DFT results

zinc-blende GaSb in F-43m
functional: r2SCAN
remark: doubtful: it includes the strain energy of another functional's geometry
E_f: -0.2 eV/atom
measured: formation enthalpy = -41.9 kJ/mol

Nb₂PtNiSi₂ in P2₁/m
functional: PBE
E_f: -0.8 eV/atom

ordered SnS₀.₂₅Se₀.₂₅Te₁.₅ in Pm
functional: WC
remark: doubtful: it includes the strain energy of another functional's geometry
E_f: -0.2 eV/atom

ZrNb2CN2 in P3m1
functional: r2SCAN
E_f: -1.2 eV/atom

cadmium indium sulfide in Ama2
functional: r2SCAN
E_f: -0.8 eV/atom

ZnHf₂O₅ in Cmcm
functional: PBEsol
E_f: -3.0 eV/atom

SnGe9 in R3m
functional: PBE
remark: doubtful: it includes the strain energy of another functional's geometry
E_f: 0.1 eV/atom

Mg₂MoN₂F in P6̄m2
functional: r2SCAN
remark: doubtful: it includes the strain energy of another functional's geometry
E_f: -1.3 eV/atom

WMoO6 in P21
functional: PBE
remark: doubtful: it includes the strain energy of another functional's geometry
E_f: -2.0 eV/atom

GeSi11 in Cm
functional: optB88-vdW
remark: doubtful: it includes the strain energy of another functional's geometry
E_f: 0.0 eV/atom

ordered Cd₀.₅Zn₀.₅O in P3m1
functional: PBE
E_f: -1.2 eV/atom

β-cristobalite silicon dioxide in I4̄2d
functional: r2SCAN
E_f: -3.0 eV/atom
measured: SiO2 (α quartz, P3121): formation enthalpy = -911 kJ/mol, or -3.15 eV/atom (298.15 K)